We ran r2SCAN+rVV10 on Nb2W2Se7Te (Cm, no. 8) and found that its calculated electronic band gap is 0.00 eV.
When Zr2VSe3Te3 (P3m1) is calculated with PBE+D3(BJ), the calculated electronic band gap is 0.00 eV.
When a nanosheet of CdCl2 is calculated with PBE+D3(BJ), the calculated electronic band gap is 3.97 eV.
We ran GW (G0W0 from PBE) on GaAl2AsSb2 (P3m1) (-1.5% biaxial strain in the (0001) plane) and found that its calculated electronic band gap is 0.77 eV.
When InS (P-6m2, no. 187) is calculated with PBE+D3(BJ), the calculated electronic band gap is 0.75 eV. Experimentally, InS (Pnnm) has a band gap of 1.9 eV (single crystal, 300 K, optical measurements).
When NaAgS (Pnma, no. 62) (at 8 GPa) is calculated with PW91, the calculated electronic band gap is 0.25 eV.
We ran HSE06@PBE on Zr3Si5C8 (P-4, no. 81) (+1.5% biaxial strain in the (100) plane) and found that its calculated electronic band gap is 1.14 eV.
When cubic SrHfO3 (Pm-3m, no. 221) is calculated with DFT-PBEsol, the calculated electronic band gap is 3.67 eV. When it is measured, the band gap is 6.1 eV (cubic perovskite).
We ran DFT-r2SCAN on Cr3InN (Pm-3m, no. 221) and found that its calculated electronic band gap is 0.00 eV.
When CuS2 (Cmcm) (at 20 GPa) is calculated with LDA (VWN), the calculated electronic band gap is 0.00 eV. When CuS2 (Pa-3) at ambient pressure is measured, the band gap is 0 eV (a metal, no gap).
When In2Ga4ScAlSe12 (P1, no. 1) (+0.75% biaxial strain in the (010) plane) is calculated with PBEsol0, the calculated electronic band gap is 1.89 eV.
We ran DFT-PBE on Y2NbTe2S (P-3m1, no. 164) and found that its calculated electronic band gap is 0.00 eV.